DFT results

Crystal; Symmetry; System; Method; Remark; Result; observed
ordered Sn0.5Ge0.5Se2; I-4, tetragonal; 1:1 superlattice; HSE; -; calculated energy band gap 2.4 eV; -
IrCoNb2Si2; P-4m2, tetragonal; 2:2 superlattice; N12-SX; -; calculated energy band gap 1.4 eV; -
ordered PbMgSnTe1.5Se1.5; Pm, monoclinic; 1:1 superlattice; GGA-PBEsol; -; "mean nearest-neighbour (NN) distance of tellurium for a coordination number of 6 3.065 angstrom; mean nearest-neighbour (NN) distance of selenium for a coordination number of 6 3.049 angstrom"; -
Au4Pd; Immm, orthorhombic; -; optB86b-vdW; doubtful: it includes the strain energy of another functional's geometry; ΔEf -0.1 eV per atom; -
Bi4Se2S; R-3m; -; r2SCAN+D3(BJ); -; electronic DOS in a window of about ±0.4 eV centered on the Fermi energy 0.135 states/eV per atom; -
ordered Ba0.5Sr0.5SnN2; I-4, tetragonal; 1:1 superlattice; GLLB-SC; -; mh* (harmonic average over directions) 1.458 m_e; -
KRuO3; Pm-3m; -; GGA-PBEsol; -; average volume per atom 11 Å³/atom; -
PtNiSrGe; P2/m, monoclinic; 1:1 superlattice; rev-vdW-DF2; doubtful: it includes the strain energy of another functional's geometry; ΔEf -0.6 eV per atom; -
PtNiCoFe; Pmm2, orthorhombic; 1:1 superlattice; LDA (VWN); -; net spin moment 1.3 μB/atom; Fe0.25Co0.25Ni0.25Pt0.25 (alloy, Fm-3m): saturation moment per atom = 1.456 μB (50 K, isothermal magnetization curve)
MoPt2-type Pt2V; -; -; PET-MAD-S 1.6 (machine-learned potential); -; compression modulus 219 GPa; -
AuSF; C2/m; -; HSE06+D3(BJ); -; electronic DOS in a window of about ±0.4 eV centered on the Fermi energy 0.393 states/eV per atom; -
ZnMgC; P4/mmm, tetragonal; 2:2 superlattice; GGA-PBEsol; -; ΔEf 0.5 eV per atom; -
ordered Mg0.5Zn0.5Pd3Cu2; P-3m1, trigonal; 2:2 superlattice; r²SCAN; -; average volume per atom 14 Å³/atom; -
Ir7Ni2CoFe2; Cmmm, orthorhombic; 1:1 superlattice; GGA-PBEsol; -; "density ρ 17.80 g/cc; mean NN distance 2.548 angstrom; a-axis length 5.267 angstrom; lattice parameter b 15.61 angstrom; length of lattice vector c 3.707 angstrom; mean nearest-neighbour (NN) distance of iron for a coordination number of 12 2.599 angstrom"; -
In3AgAs2Se2; P-4m2, tetragonal; -; PET-OMAD-S (machine-learned potential); -; compression modulus 52 GPa; -
Al2Ni4Ru2C; P4/mmm, tetragonal; -; PET-OMat-S (machine-learned potential); -; "G_Hill 84.93 GPa; Young's modulus (Voigt–Reuss–Hill average) 221.8 GPa; c11 326.6 GPa; c12 105.8 GPa; c13 155.2 GPa; c33 235.4 GPa"; -